First-principles data

Q: What does GGA-PBEsol give for PdNi2 (space group Immm) (+1.5% uniaxial strain along [001])?
A: The density of states within about 0.2 eV of the Fermi level is 1.725 states/eV per atom, the mean Fermi velocity is 2.276 10⁵ m/s, the spin polarisation near the Fermi level is -81.88 % and the largest spin moment on one atom is 0.778 μB.

Task: estimate the PET-OMat-S (machine-learned potential) result for NiCuAl2 (space group P-6m2, no. 187).
Answer: lowest optical phonon at the zone centre (negative if imaginary) 121.4 cm⁻¹

Q: What does HSE06@PBE give for GeSi3O8 (space group P2/m)?
A: The calculated band gap is 5.9 eV.

Q: What does GGA-PBEsol give for RuSe2 (space group Pnnm, no. 58)?
A: The shear modulus (Hill average) is 88.27 GPa, the Young's modulus (Hill average) is 221.3 GPa, the Poisson's ratio (Hill average) is 0.254, the longitudinal speed of sound in a polycrystal is 5.790 km/s and the transverse speed of sound in a polycrystal is 3.327 km/s.

Task: estimate the PET-OMat-S (machine-learned potential) result for Sn2GePb (space group I212121, no. 24).
Answer: lowest optical phonon at the zone centre (negative if imaginary) 26.51 cm⁻¹

Q: What does MACE-MPA-0 (machine-learned potential) give for AuAg2In (space group Fm-3m, no. 225)?
A: The volume is 19 Å³/atom.

Q: What does GGA-PBEsol give for V2CO (space group R-3m, no. 166) ((0001) biaxial strain, ε = -4.5%)?
A: The lattice constant a is 2.793 Å, the lattice constant c is 15.14 Å, the density is 6.323 g/cm³, the mean distance to the nearest neighbour is 1.998 Å, the shortest distance from O to its first shell of neighbours is 2.162 Å and the longest distance from O to its first shell of neighbours is 2.162 Å.

Experiment gives unstrained MgGeN2 (Pna21) a density of 4.41 g/cm³ (X-ray density, X-ray powder diffraction).
Q: What does GGA-PBE give for MgGeN2 (space group R3m, no. 160) ((0001) biaxial strain, ε = -2%)?
A: The lattice constant a is 3.170 Å, the lattice constant c is 16.45 Å, the density is 4.349 g/cm³, the mean distance to the nearest neighbour is 1.878 Å, the shortest distance from Mg to its first shell of neighbours is 1.986 Å and the longest distance from Mg to its first shell of neighbours is 2.162 Å.

Task: estimate the PET-MAD-S 1.6 (machine-learned potential) result for Pb2ZrSnO6 (space group P4mm, no. 99) ((110) biaxial strain, ε = +0.5%).
Answer: energy relative to the unstrained cell 0.585 meV/atom and mean in-plane stress, positive in tension 1.303 GPa

Q: What does PET-OMat-S (machine-learned potential) give for ordered In0.5Ga0.5N (space group P-4m2, no. 115)?
A: The bulk modulus is 140 GPa.

Task: estimate the GGA-PBEsol result for Mg2ZnO3 (space group Pmmm, no. 47) (6 GPa).
Answer: longest distance from O to its first shell of neighbours 2.112 Å and change in volume -3.250 %

Q: What does GGA-PBE give for SnGe2Se3 (space group Cm, no. 8) ((001) biaxial strain, ε = -1.6%)?
A: The longest distance from Se to its first shell of neighbours is 3.254 Å and the strain normal to the (001) plane is 1.887 %.

Task: estimate the GGA-PBEsol result for ScTaO4 (space group P21) (+1.5% biaxial strain in the (100) plane).
Answer: longest distance from Ta to its first shell of neighbours 2.176 Å and strain normal to the (100) plane -1.080 %

Q: What does MACE-MPA-0 (machine-learned potential) give for Li2MnF6 (space group P42/mnm, no. 136) ((001) biaxial strain, ε = -1.6%)?
A: The energy relative to the unstrained cell is 1.911 meV/atom and the mean in-plane stress, positive in tension is -1.822 GPa.

Q: What does GGA-PBEsol give for CoIrNiSi6 (space group P3m1, no. 156)?
A: The formation energy is -0.5 eV/atom.

Task: estimate the SevenNet-0 (machine-learned potential) result for CoAgAl (space group P3m1, no. 156).
Answer: bulk modulus 131 GPa

Q: What does r²SCAN give for Al5Co2MnPtNi (space group Pm) (remark: doubtful: it includes the strain energy of another functional's geometry)?
A: The formation energy is -0.6 eV/atom.

Q: What does MACE-MPA-0 (machine-learned potential) give for MgZnSn2O6 (space group R3, no. 146)?
A: The shear modulus (Hill average) is 57.73 GPa, the Young's modulus (Hill average) is 153.1 GPa, the elastic constant C11 is 269.2 GPa, the elastic constant C12 is 125.2 GPa, the elastic constant C13 is 84.12 GPa and the elastic constant C33 is 215.8 GPa.

Q: What does GGA-PBEsol give for In2Ga2As3Sb (space group R3m, no. 160) (uniaxial [0001] strain of +0.75%)?
A: The lattice constant a is 4.219 Å, the lattice constant c is 42.05 Å, the density is 5.500 g/cm³, the mean distance to the nearest neighbour is 2.550 Å, the shortest distance from As to its first shell of neighbours is 2.470 Å and the longest distance from As to its first shell of neighbours is 2.624 Å.

Q: What does rSCAN give for FeCoNi2B4 (space group Pm, no. 6)?
A: The density of states within about 0.2 eV of the Fermi level is 0.386 states/eV per atom.

Task: estimate the Tersoff (force field) result for GeSi5 (space group I-4m2) (-1.5% biaxial strain in the (110) plane).
Answer: lowest optical phonon at the zone centre (negative if imaginary) 165.1 cm⁻¹

Q: What does GGA-PBE give for ordered Rb0.5K0.5Cl (space group P4/mmm, no. 123) (uniaxial [001] strain of -1.6%)?
A: The mean transverse strain is 0.176 %.

Q: What does GGA-PBE give for Ge2ZrTiO6 (space group Pmm2)?
A: The calculated band gap is 1.7 eV.

Q: What does GGA-PBE give for GaAlP2 (space group R3m) (R3m order with 25% unlike pairs)?
A: The volume is 21 Å³/atom.

Task: estimate the GGA-PBEsol result for baddeleyite-type HfO2 (3 GPa).
Answer: longest distance from O to its first shell of neighbours 2.202 Å and change in volume -1.639 %

Task: estimate the GGA-PBE result for Ga2Al3Sb5 (space group Cm) (-1.5% biaxial strain in the (001) plane).
Answer: lattice constant a 14.38 Å, lattice constant b 4.342 Å, lattice constant c 10.80 Å, density 4.653 g/cm³, mean distance to the nearest neighbour 2.671 Å and shortest distance from Sb to its first shell of neighbours 2.666 Å

Task: estimate the GGA-PBEsol result for InBAl2P4 (space group Pmm2, no. 25).
Answer: volume 19 Å³/atom

When unstrained AuSn (P63/mmc) is measured, the volume is 22.35 Å³/atom (diffraction).
Task: estimate the r²SCAN result for δ-AuSn (space group P63/mmc, no. 194) ((10-10) biaxial strain, ε = +1%).
Answer: volume 23 Å³/atom

Q: What does rev-vdW-DF2 give for VReSe4 (space group P-6m2, no. 187) (1.5 GPa)?
A: The change in volume is -3.830 %.

Task: estimate the GGA-PBE result for Ge3SSe2 (space group Immm, no. 71).
Answer: shear modulus (Hill average) 44.44 GPa, Young's modulus (Hill average) 106.7 GPa, Poisson's ratio (Hill average) 0.201, longitudinal speed of sound in a polycrystal 4.790 km/s, transverse speed of sound in a polycrystal 2.932 km/s and elastic Debye temperature 344.8 K

Q: What does PET-OMat-S+D3(BJ) (machine-learned potential) give for Ga2S3 (space group P-3m1, no. 164)?
A: The shear modulus (Hill average) is 32.33 GPa, the Young's modulus (Hill average) is 80.89 GPa, the elastic constant C11 is 153.4 GPa, the elastic constant C12 is 50.60 GPa, the elastic constant C13 is 21.17 GPa and the elastic constant C33 is 59.00 GPa.

Task: estimate the GW (G0W0@PBE) result for ordered Cd0.5Zn0.5Te (space group P-4m2, no. 115).
Answer: calculated smallest direct gap 1.387 eV